Calculated properties

According to HSE06, tetragonal In2SeS4 [I4/m, tetragonal] has a volume of 25 Å³/atom.

According to HSE06, monoclinic NbFeSr2O6 [P2_1/c, monoclinic] (remark: not the ground state) has a shortest distance between two atoms of 1.973 Å.

According to HSE06, Ge-site Si (Si_Ge) (9-fold site) in orthorhombic Ca5Ge3H [Fmmm, orthorhombic] (1 out of 12) has a substitution energy of 0.4 eV.

At the HSE06 level, O-site N (N_O) (5-fold site) in trigonal MgBaNa2P2O8 [P-3, trigonal] (1 out of 24) (remark: doubtful: it includes the strain energy of another functional's geometry) shows a substitution energy of 5.5 eV.

At the HSE06+D3(BJ) level, Bi-site Ta (Ta_Bi) (next to 3 Bi) in sulphotsumoite (Bi3Te2S) (1 out of 18) (remark: doubtful: a missing or small moment may come from starting with too little spin, or none) shows a net spin moment of the cell of 0.000 μB and a largest spin moment on one atom of 0.000 μB.

According to HSE06, Bi substituting for S in Rb2Pt3S4 [Fmmm] (1 in 16) has a substitution energy of 2.2 eV.

At the HSE06 level, O-site P (P_O) (2-fold site) in monoclinic NbLiO3 [Pm, monoclinic] (1 out of 18) shows a theoretical widest gap near the Fermi level of 1.420 eV, a theoretical gap between filled and empty levels of 1.420 eV, a net spin moment of the cell of 1 μB and a largest spin moment on one atom of 0.337 μB. In the lab, undoped NbLiO3 (R3c) shows a band gap of 4.19 eV (ultraviolet reflectivity).

According to HSE06, a (11-20)-oriented trigonal AlInSbAs surface [P3m1, trigonal] (film thickness 4.3 Å) has a theoretical smallest direct gap of 2.375 eV.

At the HSE06 level, the (110) surface of WMoSi2 [P4mm] (11.2 Å film) shows a density of states within about 0.2 eV of the Fermi level of 0.387 states/eV per atom.

According to PET-MAD-S 1.6 (machine-learned potential), orthorhombic ordered Ta0.5Nb1.5Au [Imma, orthorhombic] has a shear modulus (Hill average) of 40.64 GPa, a Young's modulus (Hill average) of 111.7 GPa, a highest zone-centre vibration of the computed cell of 189.3 cm⁻¹, an energy of mixing from Nb2Au and Ta2Au in the P4/nmm structure of 1.184 meV/atom, a Poisson's ratio (Hill average) of 0.374 and a longitudinal speed of sound in a polycrystal of 3.911 km/s.

According to HSE06+D3, a nanosheet of monoclinic ZrHfSSe3 [Cm, monoclinic] (2-layer) has a theoretical band gap of 1.3 eV.

At the PBEsol level, a neutral Ge antisite on the Si site (Ge_Si) in monoclinic GeSiC3 [Cm, monoclinic] (50 atoms per supercell, pure elements as reference) (remark: doubtful: it relaxed to a cell whose proportions differ from the given one's by over 8%) shows a formation energy of 1.4 eV.

At the PBEsol+DMFT level, cubic RuTiSr2O6 [Fm-3m, cubic] shows a largest lasting moment of a d shell in the paramagnet of 1.536 μB and a largest instantaneous moment of a d shell of 1.980 μB.

At the LDA level, Pt-site Sn (Sn_Pt) in L12 InPt3 (1 out of 24) shows a density of states within about 0.4 eV of the Fermi level of 0.541 states/eV per atom.

According to MS0, tetragonal SnAg3 [I4/mmm, tetragonal] (remark: doubtful: it includes the strain energy of another functional's geometry) has a formation energy of 0.0 eV/atom. Measurements on SnAg3 (Pmmn) find a formation enthalpy of -18.76 kJ/mol (298.15 K, solid-state EMF at 327-427 K).

At the HSE06 level, a neutral H interstitial (H_i) in monoclinic CuRbCl3 [C2/c, monoclinic] (calculated in a cell of 40 atoms) shows a theoretical widest gap near the Fermi level of 2.832 eV, a theoretical gap between filled and empty levels of 0.327 eV, a net spin moment of the cell of 7 μB and a largest spin moment on one atom of 0.651 μB.

According to HSE06, a (11-20)-oriented trigonal Hg3S2Se surface [P3m1, trigonal] (film thickness 8.4 Å) (remark: doubtful: the cells may differ in a second way, such as a distortion that only some of them made, so their differences needn't come from the stated change) has a theoretical band gap of 1.4 eV.

At the PBEsol level, orthorhombic HfO2 [Pca2_1, orthorhombic] shows a theoretical band gap of 4.3 eV. When HfO2 (phase not stated) is measured, the band gap is 5.55 eV.

At the PET-OMat-S (machine-learned potential) level, Ba4Sb3As [P1] shows a bulk modulus of 27 GPa.

At the PBEsol level, a neutral Ti vacancy (V_Ti) in rhombohedral Nb3TiC3 [R3m, rhombohedral] (calculated in a cell of 28 atoms) shows a density of states within about 0.4 eV of the Fermi level of 0.485 states/eV per atom.

According to r2SCAN, orthorhombic NiCu3Te2Se2 [Cmm2, orthorhombic] has a mean distance from Se to its 4 nearest neighbours of 2.357 Å.

At the r2SCAN level, a (110)-oriented monoclinic Bi2AgF8 surface [C2/m, monoclinic] (film thickness 3.5 Å) shows a density of states within about 0.2 eV of the Fermi level of 0.472 states/eV per atom.

At the r2SCAN level, Nb-site In (In_Nb) in monoclinic NbTe4 [C2/c, monoclinic] (1 out of 6) shows a substitution energy of 2.2 eV.

At the LDA level, a neutral In vacancy (V_In) (site 3 of 4) in monoclinic Al3In4AsSb6 [Cm, monoclinic] (42 atoms per supercell, pure elements as reference) (remark: doubtful: it includes the strain energy of another functional's geometry) shows a formation energy of 2.4 eV.

According to r2SCAN, Ca substituting for Hf in Hf2Ge [I4/mcm] (1 in 16) has a density of states within about 0.4 eV of the Fermi level of 0.529 states/eV per atom.

At the r2SCAN level, a (11-20)-oriented rhombohedral CuNi2Co surface [R-3m, rhombohedral] (film thickness 4.9 Å) shows a mean distance to the nearest neighbour of 2.383 Å, a distance between the film's outermost nuclei of 3.664 Å and a shortest distance between two atoms of 2.353 Å.

According to PET-OMAD-S+D3(BJ) (machine-learned potential), Sb-site Bi (Bi_Sb) (11-fold site) in rhombohedral Ru3Ti2Sb2 [R3m, rhombohedral] (1 out of 14) has a substitution energy of 1.0 eV.

According to LDA, a (101) thin film of Sc2Sb (thickness ≈ 7 Å, Lu substituted for the outermost Sc) has a density of states within about 0.2 eV of the Fermi level of 1.681 states/eV per atom.

At the HISS level, a (0001)-oriented hexagonal In3Ti3Sc surface [P6_3/m, hexagonal] (film thickness 7.0 Å) shows a theoretical band gap of 0.0 eV.

According to BLYP, a (10-10) thin film of YBa2S3 (thickness ≈ 14 Å, indices referred to the ordered cell, Ca substituted for the outermost Ba) has a work function of 2.3 eV.

At the r2SCAN level, monoclinic YCaSrO3 [C2/m, monoclinic] shows a volume of 15 Å³/atom.

According to r2SCAN, Se-site Te (Te_Se) in tetragonal Fe3MnSe4 [P-42m, tetragonal] (1 out of 16) has a largest spin moment on one atom of 3.307 μB.